Relaxed structures from a DFT study of interstitial Ar in Nb2O5 (C2/c)

They can include metastable forms and reference structures, such as a clean host or a free molecule. Learned potentials proposed many of the starting structures, and made any amorphous part.

A periodic cell (ArNb20O50), relaxed in r2SCAN with forces of up to 0.17 eV/Å left:
71
Lattice="6.3972 -7.3394 0.0298 -7.8231 -2.4465 5.3619 -4.9713 -7.3394 -5.4214" pbc="T T T"
Nb -0.791 -13.594 -4.044
Nb -3.548 -11.058 -4.031
Ar 0.987 -11.032 -3.99
O -5.36 -6.864 -4.021
Nb -3.551 -6.198 -3.999
O -1.787 -15.114 -3.385
O -1.753 -10.172 -3.37
O -4.301 -9.512 -2.927
O -0.804 -12.577 -2.521
O -4.028 -4.909 -2.515
O -7.133 -10.091 -2.438
O -0.725 -7.644 -2.433
O -3.282 -11.881 -1.976
O 3.134 -9.492 -2
O -3.164 -7.097 -1.968
Nb -4.306 -13.419 -1.353
Nb -7.877 -8.5 -1.368
Nb -4.29 -8.548 -1.375
O -6.123 -12.76 -1.319
Nb -1.439 -11.005 -1.326
O 0.371 -10.325 -1.33
O -6.068 -7.803 -1.347
Nb -1.446 -6.081 -1.286
Nb 2.117 -6.095 -1.27
O 0.335 -5.375 -1.311
Nb 2.182 -10.991 -1.163
O -2.501 -14.276 -0.716
O -8.882 -11.913 -0.688
O -2.415 -9.441 -0.701
O 3.824 -7.181 -0.624
O -2.404 -4.551 -0.54
O -8.117 -14.757 -0.182
O -4.845 -10.1 -0.25
O 1.331 -7.682 -0.165
O 1.401 -2.79 -0.173
O -4.971 -14.988 -0.136
O -5.029 -5.185 -0.116
O -1.462 -11.969 0.219
O -8.042 -9.368 0.195
O -1.394 -7.081 0.23
O -1.42 -2.228 0.268
O -4.011 -12.627 0.707
O -10.421 -10.201 0.69
O -3.966 -7.738 0.68
O -3.951 -2.842 0.746
O 2.358 -5.33 0.766
O -6.758 -11.143 1.221
Nb -2.146 -8.636 1.321
O -6.832 -6.942 1.291
Nb -5.056 -6.253 1.35
Nb -8.609 -6.189 1.32
Nb -8.644 -10.971 1.356
Nb -4.89 -10.971 1.358
O -0.387 -9.421 1.378
Nb 1.36 -8.636 1.382
O -0.36 -4.486 1.463
Nb -2.123 -3.755 1.455
O -9.538 -7.761 1.989
O -3.217 -5.287 2.031
O -3.139 -10.168 2.05
O -5.595 -9.437 2.531
O -5.752 -4.655 2.5
O 0.665 -7.11 2.553
O -2.142 -7.618 2.818
O -8.57 -5.234 2.881
O -4.778 -6.973 3.333
O -4.706 -2.122 3.39
Nb -2.955 -6.115 3.962
Nb -5.712 -3.673 4.02
Nb -2.868 -11.064 4.099
O -1.106 -10.292 4.109

A periodic cell (ArNb20O50, charge +2), relaxed in r2SCAN with forces of up to 0.35 eV/Å left:
71
Lattice="6.3972 -7.3394 0.0298 -7.8231 -2.4465 5.3619 -4.9713 -7.3394 -5.4214" pbc="T T T"
Ar 0.338 -11.534 -4.583
Nb -3.576 -11.096 -3.979
O -5.376 -6.87 -4.018
Nb -3.549 -6.216 -3.957
Nb -0.858 -13.802 -3.928
Nb -0.796 -8.595 -3.902
O -1.798 -15.239 -3.272
O -1.768 -10.19 -3.305
O -4.306 -9.548 -2.885
O 2.186 -11.993 -2.758
O -0.793 -12.683 -2.419
O -7.136 -10.148 -2.422
O -0.74 -7.634 -2.379
O -3.274 -11.915 -1.959
O 3.162 -9.4 -1.92
O -3.263 -7.011 -1.944
Nb -1.401 -11.142 -1.357
Nb -4.364 -8.521 -1.366
O -6.136 -7.831 -1.388
Nb -4.281 -13.453 -1.279
O -6.049 -12.636 -1.31
Nb 2.143 -10.944 -1.265
O 0.325 -10.287 -1.349
Nb -1.434 -6.039 -1.272
Nb 2.152 -6.042 -1.253
O 0.362 -5.341 -1.251
Nb -7.915 -8.613 -1.233
O -8.838 -11.919 -0.665
O -2.468 -9.475 -0.728
O -2.478 -14.348 -0.618
O -2.457 -4.506 -0.631
O 3.932 -6.971 -0.523
O -5.031 -5.18 -0.188
O -4.942 -14.965 -0.072
O -4.965 -10.045 -0.136
O 1.41 -7.612 -0.055
O 1.428 -2.802 -0.113
O -1.434 -7.09 0.223
O -1.47 -11.954 0.273
O -7.852 -9.516 0.322
O -1.425 -2.086 0.285
O -10.364 -10.202 0.734
O -3.997 -7.725 0.661
O -3.983 -2.814 0.731
O -3.981 -12.589 0.762
O 2.56 -5.266 0.796
Nb -2.188 -8.784 1.073
O -6.819 -6.915 1.329
Nb -5.053 -6.203 1.305
O -6.769 -11.652 1.437
Nb -4.999 -11.024 1.41
O -0.433 -9.46 1.37
Nb 1.31 -8.666 1.419
Nb -8.6 -6.167 1.392
O -0.388 -4.478 1.389
Nb -2.108 -3.59 1.356
O -3.213 -5.196 1.928
O -3.166 -10.078 2.124
O -9.562 -7.736 2.058
O -1.95 -7.395 2.546
O -5.718 -4.678 2.537
O -5.674 -9.487 2.597
O 0.695 -7.134 2.621
O -8.556 -5.172 2.935
O -4.631 -6.982 3.385
O -4.697 -2.149 3.46
Nb -2.851 -5.899 3.714
O -2.153 -7.765 3.922
Nb -2.828 -10.948 4.065
O -1.057 -10.284 4.141
Nb -5.68 -3.73 4.086

A periodic cell (ArNb48O120, charge +2), relaxed in r2SCAN with forces of up to 0.11 eV/Å left:
169
Lattice="-12.7944 0 -0.0595 -3.5454 7.3394 -10.813 -3.5454 -7.3394 -10.813" pbc="T T T"
O -17.44 -0.328 -21.036
O -7.449 0.448 -20.296
O -10.251 -0.378 -19.629
O -12.776 0.279 -19.158
O -15.631 -0.269 -18.808
O -11.743 -2.089 -18.253
O -18.144 0.359 -18.318
Nb -9.939 -1.163 -17.589
Nb -6.361 -1.193 -17.618
O -8.146 -0.468 -17.603
Nb -16.351 1.288 -17.638
Nb -12.774 1.276 -17.627
O -14.559 1.999 -17.643
O -17.336 -2.091 -17.004
O -10.962 0.369 -16.953
O -17.369 2.822 -16.98
O -13.474 -0.267 -16.473
O -7.056 -2.741 -16.436
O -7.105 2.169 -16.437
O -16.357 0.32 -16.095
O -9.935 2.729 -16.064
O -9.928 -2.158 -16.047
O -12.449 -2.806 -15.56
O -6.075 -0.358 -15.56
O -12.465 2.081 -15.577
Ar -15.978 -4.148 -15.526
Nb -10.619 -3.735 -14.962
O -8.838 -4.45 -14.918
Nb -7.058 -3.686 -14.884
O -15.264 -1.82 -14.88
Nb -17.088 -1.181 -14.912
Nb -13.449 -1.225 -14.927
O -8.882 0.45 -14.908
Nb -10.659 1.202 -14.901
Nb -7.109 1.191 -14.904
O -15.289 2.891 -14.93
Nb -17.077 3.612 -14.903
Nb -13.505 3.612 -14.928
O -11.659 -0.368 -14.251
O -5.274 -2.78 -14.205
O -5.309 2.073 -14.217
O -11.704 4.519 -14.249
O -14.177 0.32 -13.775
O -14.215 5.186 -13.784
O -14.13 -4.636 -13.702
O -7.799 -2.172 -13.745
O -7.828 2.71 -13.718
O -17.144 -5.284 -13.356
O -10.617 -2.784 -13.368
O -17.051 -0.25 -13.362
O -10.66 2.18 -13.371
O -17.071 4.55 -13.339
O -6.79 -4.544 -12.851
O -13.168 -2.072 -12.878
O -13.2 2.821 -12.877
O -6.783 0.354 -12.84
O -6.806 5.221 -12.811
Nb -11.353 -6.007 -12.269
O -15.993 -2.937 -12.282
Nb -11.311 -1.29 -12.278
Nb -14.263 1.3 -12.251
Nb -7.783 -6.105 -12.19
O -9.566 -5.345 -12.223
Nb -4.983 -3.668 -12.179
Nb -14.191 -3.604 -12.201
Nb -7.784 -1.2 -12.191
O -9.572 -0.467 -12.205
O -16.028 2.018 -12.249
Nb -11.392 3.731 -12.214
Nb -7.836 3.685 -12.176
O -9.604 4.442 -12.192
Nb -14.222 6.16 -12.243
Nb -5.024 1.276 -12.148
Nb -4.996 6.077 -12.094
O -12.368 0.354 -11.615
O -12.407 5.283 -11.576
O -12.37 -4.507 -11.547
O -5.998 -2.106 -11.523
O -6.03 2.806 -11.495
O -14.92 -5.143 -11.056
O -14.951 4.611 -11.101
O -8.521 -2.739 -11.043
O -14.886 -0.263 -11.045
O -8.537 2.15 -10.997
O -8.522 7.049 -11.027
O -11.319 -6.98 -10.688
O -11.365 -2.144 -10.666
O -11.367 2.699 -10.715
O -4.971 -4.619 -10.627
O -4.976 0.275 -10.628
O -4.951 5.148 -10.541
O -7.487 -5.273 -10.158
O -13.877 -2.783 -10.17
O -13.903 2.079 -10.226
O -7.487 -0.373 -10.142
O -7.498 4.512 -10.118
Nb -12.066 0.989 -9.783
Nb -14.977 3.585 -9.595
Nb -12.033 6.233 -9.614
Nb -5.691 -6.168 -9.469
Nb -14.928 -6.144 -9.534
O -10.3 -4.431 -9.508
Nb -12.079 -3.702 -9.497
Nb -8.507 -3.726 -9.508
O -3.894 -1.999 -9.498
Nb -14.931 -1.262 -9.512
Nb -5.694 -1.278 -9.482
O -10.295 0.396 -9.487
Nb -8.502 1.165 -9.464
O -3.939 2.856 -9.494
O -10.313 5.356 -9.524
Nb -8.521 6.069 -9.487
Nb -5.731 3.61 -9.431
O -13.126 4.616 -8.985
O -13.107 -5.239 -8.869
O -6.708 -2.818 -8.837
O -13.085 -0.307 -8.809
O -6.714 2.043 -8.8
O -9.234 -2.173 -8.359
O -11.873 2.417 -8.359
O -2.835 -4.603 -8.31
O -2.815 0.271 -8.264
O -9.218 2.705 -8.297
O -2.829 5.141 -8.326
O -12.078 -2.714 -7.956
O -5.679 -5.18 -7.938
O -5.668 -0.301 -7.934
O -5.691 4.58 -7.896
O -8.197 -4.528 -7.462
O -14.591 -2.068 -7.479
O -14.556 2.811 -7.544
O -8.194 0.344 -7.431
Nb -12.772 3.922 -7.202
O -12.094 2.04 -6.996
Nb -6.394 -3.631 -6.785
Nb -2.827 -3.62 -6.775
O -4.611 -2.889 -6.78
Nb -12.777 -1.2 -6.783
Nb -9.214 -1.217 -6.813
O -11.003 -0.483 -6.772
Nb -6.371 1.225 -6.769
Nb -9.203 3.714 -6.776
O -10.994 4.506 -6.82
Nb -2.781 1.284 -6.75
O -4.579 1.962 -6.747
O -7.43 -2.094 -6.136
O -13.821 0.358 -6.061
O -7.386 2.803 -6.128
O -9.949 -2.748 -5.654
O -3.531 -0.269 -5.552
O -9.882 2.187 -5.578
O -12.801 -2.164 -5.242
O -6.388 0.258 -5.228
O -2.534 -2.831 -4.715
O -8.923 -0.388 -4.746
O -2.382 2.12 -4.723
O -5.38 -2.062 -4.099
Nb -7.152 -1.276 -4.072
Nb -3.628 -1.336 -4.077
O -11.761 0.51 -4.127
Nb -9.93 1.141 -4.08
Nb -13.64 0.945 -4.014
O -8.099 2.067 -3.45
O -1.766 -0.531 -3.332
O -4.242 0.239 -2.909
O -7.106 -0.29 -2.542
O -9.623 0.364 -2.067
O -12.48 -0.481 -1.444
O -2.455 0.322 -0.696

A periodic cell (ArNb20O50, charge +2), relaxed in r2SCAN with forces of up to 0.90 eV/Å left:
71
Lattice="6.3972 -7.3394 0.0298 -7.8231 -2.4465 5.3619 -4.9713 -7.3394 -5.4214" pbc="T T T"
Nb -0.606 -13.548 -4.053
O -5.28 -6.978 -4.066
Nb -3.501 -6.204 -4.102
Nb -3.692 -10.896 -3.932
O -1.769 -10.225 -3.446
O -1.695 -15.057 -3.342
O 2.129 -11.995 -2.938
O -4.321 -9.413 -2.932
O -0.883 -7.599 -2.646
O -0.754 -12.608 -2.521
O -7.115 -10.039 -2.536
O -3.297 -11.864 -2.047
O 3.173 -9.438 -2.034
O -3.262 -6.952 -2.014
O 0.34 -5.362 -1.51
Nb -1.495 -11.056 -1.37
Nb 2.184 -11.039 -1.416
O 0.32 -10.56 -1.435
Nb -1.445 -6.043 -1.387
Nb -4.279 -13.402 -1.27
O -6.053 -12.637 -1.291
Nb -7.756 -8.493 -1.327
Nb -4.217 -8.464 -1.284
O -5.995 -7.754 -1.297
Ar 0.871 -8.269 -0.979
O -8.853 -11.872 -0.765
O -2.467 -14.345 -0.68
O -2.41 -9.419 -0.726
O 3.851 -7.014 -0.678
O -2.453 -4.508 -0.711
O -4.943 -10.1 -0.275
O -5.044 -14.977 -0.208
O -4.92 -5.2 -0.243
O 1.407 -2.817 -0.218
O -7.922 -14.428 0.141
O -7.812 -9.538 0.15
O -1.416 -7.043 0.143
O -1.47 -11.984 0.197
O -1.424 -2.153 0.182
O 1.557 -6.531 0.467
O -10.361 -10.193 0.563
O -3.95 -12.607 0.706
O -3.92 -7.704 0.668
O -3.971 -2.726 0.662
O 2.385 -5.353 0.825
Nb -8.562 -11.114 1.25
Nb -4.955 -11.025 1.3
O -0.289 -9.249 1.33
Nb -2.114 -8.598 1.335
O -6.731 -6.891 1.298
Nb -8.516 -6.172 1.342
Nb -4.966 -6.126 1.302
Nb -2.182 -3.675 1.348
O -6.752 -11.744 1.392
O -0.402 -4.448 1.356
Nb 1.499 -8.628 1.651
O -9.592 -7.705 1.931
O -3.122 -10.147 1.963
O -3.172 -5.233 2.009
O -5.584 -9.406 2.376
O -5.711 -4.597 2.434
O 0.626 -7.104 2.67
O -2.149 -7.59 2.864
O -8.527 -5.187 2.875
O -4.672 -6.892 3.361
O -4.675 -2.096 3.356
Nb -5.638 -8.414 3.914
Nb -2.883 -10.983 4.022
O -1.087 -10.244 4.025
Nb -2.82 -6.06 4.027
Nb -5.766 -3.745 4.047

A periodic cell (ArNb20O50, charge +4), relaxed in r2SCAN with forces of up to 0.43 eV/Å left:
71
Lattice="6.3972 -7.3394 0.0298 -7.8231 -2.4465 5.3619 -4.9713 -7.3394 -5.4214" pbc="T T T"
O -0.885 -11.886 -5.064
O -5.215 -6.819 -4.079
Nb -3.572 -10.701 -3.986
Nb -0.608 -13.587 -3.927
Nb -3.395 -6.43 -3.528
O -1.669 -15.074 -3.376
O -1.684 -10.074 -3.335
O 2.189 -11.958 -2.915
O -4.211 -9.246 -2.93
O -7.049 -10.082 -2.496
O -0.72 -7.552 -2.463
O -0.669 -12.52 -2.446
O -3.154 -11.697 -2.1
O 3.218 -9.442 -1.981
O -3.202 -7.002 -1.775
Nb -3.981 -13.244 -1.507
Nb -7.776 -8.57 -1.377
Nb 2.219 -6.195 -1.371
O -5.986 -12.728 -1.295
Nb 2.223 -11.044 -1.328
Nb -1.282 -10.905 -1.317
O -5.998 -7.79 -1.333
O 0.476 -10.207 -1.248
Nb -1.242 -6.06 -1.197
O 0.489 -5.319 -1.227
Nb -4.317 -8.691 -1.094
O -2.495 -14.323 -0.752
O -8.816 -11.782 -0.733
O -2.367 -4.536 -0.659
Ar -5.171 -15.39 -0.642
O -2.392 -9.413 -0.644
O 4.021 -6.973 -0.638
O -4.933 -5.214 -0.26
O -6.642 -13.406 -0.177
O -4.972 -10.236 -0.239
O 1.499 -7.614 -0.176
O 1.48 -2.701 -0.247
O -1.462 -11.963 0.171
O -7.799 -9.463 0.203
O -1.325 -2.177 0.241
O -1.339 -7.042 0.325
O -3.994 -12.711 0.632
O 2.709 -5.045 0.598
O -10.336 -10.135 0.682
O -3.938 -7.744 0.711
O -3.864 -2.819 0.689
O -6.781 -6.925 1.258
Nb -8.554 -6.163 1.311
Nb -5.04 -6.182 1.282
Nb -4.893 -11.166 1.439
Nb -8.478 -10.991 1.352
O -0.297 -9.324 1.431
Nb -2.089 -8.628 1.4
Nb 1.489 -8.647 1.354
Nb -2.059 -3.707 1.362
O -6.71 -11.685 1.526
O -0.242 -4.394 1.487
O -3.139 -10.182 2
O -9.572 -7.734 1.993
O -3.123 -5.263 2.005
O -5.638 -9.473 2.398
O 0.863 -6.939 2.433
O -5.638 -4.608 2.405
O -8.533 -5.219 2.848
O -2.177 -7.644 2.947
O -4.721 -6.961 3.305
O -4.602 -2.072 3.341
Nb -3.063 -6.054 3.882
O -1.042 -10.345 3.98
Nb -5.624 -3.647 3.955
Nb -2.814 -11.001 4.076

A periodic cell (ArNb48O120, charge +4), relaxed in r2SCAN with forces of up to 0.14 eV/Å left:
169
Lattice="-12.7944 0 -0.0595 -3.5454 7.3394 -10.813 -3.5454 -7.3394 -10.813" pbc="T T T"
O -17.431 -0.347 -20.974
O -7.439 0.478 -20.241
O -10.277 -0.339 -19.621
O -12.806 0.316 -19.147
O -15.63 -0.273 -18.744
O -18.155 0.395 -18.253
O -11.774 -2.033 -18.231
Nb -6.385 -1.163 -17.577
Nb -9.957 -1.134 -17.553
O -8.167 -0.434 -17.56
Nb -16.338 1.246 -17.576
Nb -12.794 1.264 -17.601
O -14.575 2.016 -17.566
O -17.37 -2.069 -16.941
O -11.001 0.405 -16.919
O -17.372 2.794 -16.906
O -7.087 -2.749 -16.46
O -7.205 2.052 -16.456
O -13.506 -0.263 -16.431
O -9.964 -2.147 -16.036
O -16.362 0.284 -16.025
O -9.921 2.739 -16.004
O -12.48 -2.786 -15.562
O -6.112 -0.362 -15.495
O -12.473 2.146 -15.55
Nb -13.485 3.753 -14.979
O -8.864 -4.46 -14.918
Nb -7.058 -3.757 -14.947
Nb -10.627 -3.733 -14.914
Nb -17.083 -1.269 -14.902
Nb -13.494 -1.231 -14.883
O -8.968 0.409 -14.892
Nb -10.752 1.236 -14.867
Nb -17.033 3.65 -14.903
O -15.285 -1.935 -14.837
Nb -7.229 1.088 -14.848
O -15.244 2.935 -14.82
O -11.663 4.575 -14.26
O -5.31 -2.823 -14.236
O -11.702 -0.349 -14.214
O -5.308 2.07 -14.183
O -14.203 -4.638 -13.798
O -7.848 -2.205 -13.786
O -14.14 0.409 -13.773
O -14.187 5.257 -13.797
O -7.81 2.731 -13.749
O -17.081 -5.22 -13.4
O -17.059 4.604 -13.357
O -10.649 -2.742 -13.349
O -4.354 -0.302 -13.267
O -10.686 2.214 -13.334
O -6.794 -4.531 -12.861
O -13.185 -2.112 -12.876
O -6.915 0.344 -12.885
O -13.155 2.982 -12.922
O -6.769 5.295 -12.859
O -15.998 -3.047 -12.277
Nb -5.241 1.277 -12.325
Nb -13.965 1.462 -12.289
Nb -11.36 -6.065 -12.197
Nb -7.814 -6.085 -12.214
O -9.583 -5.319 -12.199
Nb -14.186 -3.714 -12.246
Nb -5.01 -3.682 -12.173
Nb -11.361 -1.253 -12.223
Nb -7.854 -1.342 -12.211
O -9.593 -0.495 -12.175
Nb -11.297 3.833 -12.197
Nb -7.77 3.765 -12.231
O -9.547 4.54 -12.181
Nb -14.191 6.202 -12.23
Nb -4.965 6.202 -12.177
O -15.99 1.959 -12.131
O -12.476 0.356 -11.575
O -12.38 5.31 -11.556
O -12.387 -4.515 -11.517
O -5.981 -2.083 -11.504
Ar -15.186 -0.727 -11.511
O -6.013 2.886 -11.543
O -14.896 -5.199 -11.051
O -14.891 4.622 -11.087
O -8.512 -2.712 -10.972
O -3.847 1.277 -10.968
O -8.524 2.241 -11.043
O -8.533 7.085 -11.034
O -11.36 -7.03 -10.652
O -11.417 2.749 -10.711
O -4.981 -4.605 -10.606
O -11.392 -2.16 -10.644
O -4.97 5.232 -10.629
O -5.921 0.312 -10.51
O -7.283 -0.183 -10.277
O -13.948 2.027 -10.219
O -7.498 4.579 -10.153
O -7.499 -5.25 -10.138
O -13.92 -2.814 -10.139
Nb -14.9 -6.155 -9.494
Nb -5.685 -6.167 -9.461
O -10.313 -4.459 -9.465
Nb -12.086 -3.721 -9.48
O -3.807 -1.978 -9.461
O -10.288 0.5 -9.527
Nb -12.083 1.213 -9.529
Nb -14.88 3.688 -9.527
Nb -5.687 3.727 -9.459
O -10.309 5.371 -9.503
Nb -12.08 6.112 -9.489
Nb -8.523 6.104 -9.498
Nb -8.53 -3.78 -9.443
Nb -5.613 -1.405 -9.384
Nb -8.602 1.454 -9.407
O -3.889 3.075 -9.341
Nb -14.784 -1.511 -9.017
O -13.115 -0.378 -8.851
O -13.09 4.538 -8.859
O -13.098 -5.241 -8.821
O -6.709 -2.841 -8.803
O -6.716 2.156 -8.808
O -9.215 -2.135 -8.379
O -2.811 0.271 -8.4
O -9.292 2.87 -8.353
O -2.794 -4.558 -8.287
O -2.785 5.245 -8.319
O -12.124 -2.679 -7.956
O -12.073 2.181 -8.002
O -5.696 -5.178 -7.918
O -5.66 -0.319 -7.929
O -5.717 4.672 -7.91
O -8.169 0.405 -7.532
O -14.577 2.805 -7.491
O -8.214 -4.505 -7.444
O -14.606 -2.118 -7.28
Nb -9.118 -1.162 -6.852
O -4.608 -2.904 -6.776
O -10.911 -0.378 -6.782
Nb -2.804 1.246 -6.826
Nb -6.379 1.306 -6.811
O -4.577 1.976 -6.808
Nb -12.822 3.73 -6.799
O -11.028 4.477 -6.772
Nb -6.386 -3.661 -6.743
Nb -12.624 -1.143 -6.715
Nb -9.249 3.821 -6.702
Nb -2.909 -3.827 -6.617
O -13.772 0.345 -6.205
O -7.413 -2.079 -6.149
O -7.415 2.832 -6.135
O -9.976 -2.691 -5.735
O -3.499 -0.293 -5.664
O -9.922 2.178 -5.67
O -6.389 0.301 -5.283
O -12.785 2.736 -5.28
O -12.723 -2.155 -5.2
O -8.882 -0.356 -4.778
O -2.499 2.051 -4.783
O -2.524 -2.845 -4.692
O -11.708 0.445 -4.154
O -5.304 -1.975 -4.098
Nb -7.075 -1.215 -4.09
Nb -3.521 -1.245 -4.106
Nb -13.492 1.169 -4.132
Nb -9.918 1.169 -4.148
O -1.72 -0.379 -3.427
O -8.132 2.098 -3.449
O -4.251 0.293 -2.949
O -7.077 -0.256 -2.543
O -9.614 0.392 -2.065
O -12.429 -0.422 -1.419
O -2.454 0.388 -0.706

A periodic cell (ArNb20O50, charge +4), relaxed in r2SCAN with forces of up to 0.65 eV/Å left:
71
Lattice="6.3972 -7.3394 0.0298 -7.8231 -2.4465 5.3619 -4.9713 -7.3394 -5.4214" pbc="T T T"
Nb -0.708 -13.555 -4.189
O -5.35 -6.869 -4.082
Nb -3.515 -11.151 -3.965
Nb -3.564 -6.079 -4.001
O -1.732 -15.05 -3.356
O -1.91 -10.032 -3.291
O -5.824 -9.098 -3.095
O 2.07 -11.991 -2.752
O -4.538 -9.476 -2.716
O -0.762 -12.481 -2.625
O -0.69 -7.578 -2.479
O -6.906 -9.988 -2.447
O -3.279 -11.791 -1.969
O 3.115 -9.383 -2.048
O -3.239 -7.045 -2.012
Nb -1.337 -11.129 -1.399
Nb -8.221 -8.629 -1.373
Nb 2.098 -6.026 -1.399
Nb -4.335 -13.367 -1.321
O -6.061 -12.578 -1.299
Nb 2.107 -10.891 -1.29
O 0.342 -10.188 -1.347
Ar -6.058 -7.107 -1.269
Nb -1.384 -6.106 -1.331
O 0.32 -5.272 -1.295
Nb -3.818 -8.565 -0.969
O 3.88 -6.923 -0.671
O -2.501 -14.319 -0.643
O -8.931 -11.828 -0.637
O -2.276 -9.465 -0.565
O -2.462 -4.541 -0.633
O -5.069 -9.927 -0.207
O 1.367 -7.572 -0.238
O -5.01 -14.882 -0.145
O -4.95 -5.031 -0.04
O 1.27 -2.684 -0.03
O -1.511 -2.19 0.053
O -7.847 -14.348 0.224
O -1.354 -12.051 0.154
O -7.854 -9.463 0.193
O -1.463 -7.073 0.233
O -3.935 -12.516 0.682
O -10.382 -10.085 0.673
O -3.954 -7.642 0.725
O 2.387 -5.242 0.689
O -3.929 -2.724 0.715
Nb -2.148 -3.773 1.195
O -6.802 -11.756 1.317
Nb -8.572 -11.029 1.346
Nb -5.026 -11.011 1.302
Nb 1.428 -8.508 1.306
O -6.752 -6.846 1.424
Nb -8.562 -6.156 1.354
O -0.388 -4.405 1.449
O -0.307 -9.326 1.454
Nb -2.026 -8.556 1.549
Nb -5.031 -6 1.51
O -3.201 -10.059 1.989
O -9.602 -7.674 2.047
O -3.16 -5.124 2.112
O -5.73 -9.462 2.45
O 0.732 -7.019 2.56
O -5.767 -4.571 2.613
O -8.521 -5.096 2.832
O -2.09 -7.511 3.014
O -4.637 -6.928 3.417
O -4.759 -2.136 3.414
Nb -2.928 -10.941 3.958
O -1.16 -10.124 4.066
Nb -2.875 -5.98 4.141
Nb -5.901 -3.686 4.232

A periodic cell (ArNb48O120, charge +4), relaxed in r2SCAN with forces of up to 0.11 eV/Å left:
169
Lattice="-12.7944 0 -0.0595 -3.5454 7.3394 -10.813 -3.5454 -7.3394 -10.813" pbc="T T T"
O -17.402 -0.409 -21.023
O -7.331 0.373 -20.198
O -10.201 -0.326 -19.658
O -12.743 0.293 -19.173
O -15.59 -0.305 -18.82
O -11.748 -2.053 -18.325
O -18.105 0.336 -18.299
Nb -9.926 -1.171 -17.612
Nb -6.355 -1.195 -17.602
O -8.146 -0.456 -17.609
Nb -16.291 1.188 -17.641
Nb -12.753 1.246 -17.617
O -14.533 1.981 -17.619
O -17.374 -2.118 -16.972
O -17.339 2.774 -16.988
O -10.952 0.366 -16.942
O -13.489 -0.277 -16.469
O -7.104 -2.717 -16.413
O -7.064 2.135 -16.441
O -9.955 -2.162 -16.087
O -16.318 0.24 -16.092
O -9.908 2.74 -16.003
O -12.505 -2.814 -15.619
O -12.423 2.089 -15.575
O -6.056 -0.389 -15.544
Nb -10.716 -3.701 -14.981
O -15.222 2.806 -14.954
Nb -16.983 3.463 -15.046
O -8.915 -4.397 -14.936
Nb -7.113 -3.705 -14.892
O -15.278 -2.018 -14.927
Nb -17.071 -1.298 -14.917
Nb -13.508 -1.265 -14.934
O -8.868 0.416 -14.903
Nb -10.648 1.149 -14.894
Nb -7.09 1.145 -14.901
Nb -13.448 3.609 -14.931
O -11.706 -0.36 -14.251
O -5.302 -2.841 -14.172
O -5.261 2.037 -14.246
O -11.655 4.586 -14.242
O -14.223 0.267 -13.762
O -7.783 2.722 -13.758
O -14.225 5.095 -13.764
O -14.173 -4.645 -13.735
O -7.824 -2.236 -13.656
O -10.723 -2.688 -13.457
O -17.032 -5.175 -13.367
O -17.049 -0.304 -13.394
O -10.638 2.146 -13.357
O -16.996 4.493 -13.449
O -13.2 -2.093 -12.88
O -6.775 0.344 -12.855
O -13.152 2.788 -12.88
O -6.78 -4.634 -12.849
O -6.778 5.263 -12.836
Nb -11.77 -6.211 -12.26
Nb -4.862 5.896 -12.278
Nb -14.215 -3.601 -12.214
Nb -4.97 -3.63 -12.151
O -15.998 -2.9 -12.205
Nb -11.377 -1.18 -12.219
Nb -7.793 -1.171 -12.17
O -9.588 -0.478 -12.2
Nb -14.188 1.245 -12.229
Nb -4.958 1.246 -12.172
O -15.976 1.976 -12.227
Nb -11.344 3.647 -12.185
Nb -7.812 3.658 -12.197
O -9.577 4.421 -12.199
Ar -9.591 -4.721 -12.125
Nb -14.284 5.912 -12.14
Nb -7.317 -6.17 -11.815
O -12.381 5.221 -11.563
O -12.4 -4.562 -11.538
O -5.987 -2.115 -11.501
O -12.399 0.343 -11.545
O -5.998 2.791 -11.535
O -14.9 -5.2 -11.078
O -14.917 -0.294 -11.053
O -8.527 2.15 -11.054
O -14.964 4.489 -11.044
O -8.557 7.147 -11.048
O -8.46 -2.669 -10.903
O -11.36 -7.069 -10.721
O -11.343 -2.22 -10.709
O -4.994 -4.683 -10.622
O -4.943 0.255 -10.645
O -11.356 2.701 -10.638
O -4.904 5.103 -10.645
O -13.872 -2.831 -10.189
O -7.47 4.568 -10.171
O -7.469 -5.269 -10.121
O -7.471 -0.353 -10.143
O -13.889 2.046 -10.15
Nb -14.804 -6.164 -9.541
Nb -12.048 -3.691 -9.483
O -3.891 -2.017 -9.453
Nb -14.9 -1.278 -9.525
Nb -5.657 -1.263 -9.471
O -10.309 0.411 -9.508
Nb -12.09 1.149 -9.482
Nb -8.541 1.156 -9.512
Nb -5.706 3.622 -9.483
O -10.266 5.347 -9.539
Nb -12.086 6.007 -9.522
Nb -8.512 6.085 -9.511
O -10.258 -4.416 -9.439
O -3.923 2.835 -9.446
Nb -14.947 3.507 -9.431
Nb -5.488 -6.187 -9.33
Nb -8.506 -3.595 -9.331
O -13.076 -5.269 -8.863
O -13.1 4.504 -8.857
O -6.662 -2.82 -8.759
O -13.113 -0.39 -8.835
O -6.733 2.082 -8.844
O -2.837 -4.632 -8.351
O -9.243 2.736 -8.382
O -9.249 -2.131 -8.271
O -2.839 0.235 -8.261
O -2.826 5.127 -8.303
O -12.051 -2.721 -7.954
O -5.67 -0.251 -7.963
O -12.088 2.14 -7.952
O -5.691 4.6 -7.95
O -5.567 -5.193 -7.812
O -14.584 -2.126 -7.469
O -8.242 0.373 -7.477
O -14.605 2.772 -7.47
O -8.143 -4.537 -7.42
Nb -6.409 1.308 -6.854
Nb -9.235 3.745 -6.868
Nb -2.83 -3.683 -6.806
Nb -12.847 -1.206 -6.78
O -11.053 -0.422 -6.795
O -4.617 2.001 -6.761
Nb -12.791 3.691 -6.799
O -11.027 4.45 -6.839
Nb -6.344 -3.666 -6.748
O -4.584 -2.886 -6.732
Nb -9.292 -1.086 -6.737
Nb -2.859 1.224 -6.73
O -7.468 2.825 -6.166
O -7.419 -2.096 -6.087
O -13.853 0.325 -6.112
O -9.994 2.174 -5.711
O -9.925 -2.717 -5.628
O -3.58 -0.277 -5.532
O -6.477 0.227 -5.393
O -12.787 -2.21 -5.26
O -12.801 2.717 -5.248
O -2.505 -2.846 -4.745
O -8.935 -0.344 -4.743
O -2.536 2.078 -4.711
Nb -7.082 -1.357 -4.262
Nb -10 1.227 -4.178
Nb -3.454 -1.365 -4.074
O -11.762 0.448 -4.134
Nb -13.529 1.207 -4.097
O -5.328 -1.97 -4.036
O -8.133 2.031 -3.436
O -1.863 -0.319 -3.318
O -5.78 0.636 -3.132
O -4.504 0.262 -2.76
O -6.855 -0.226 -2.483
O -9.721 0.242 -2.09
O -12.426 -0.51 -1.448
O -2.226 0.268 -0.61
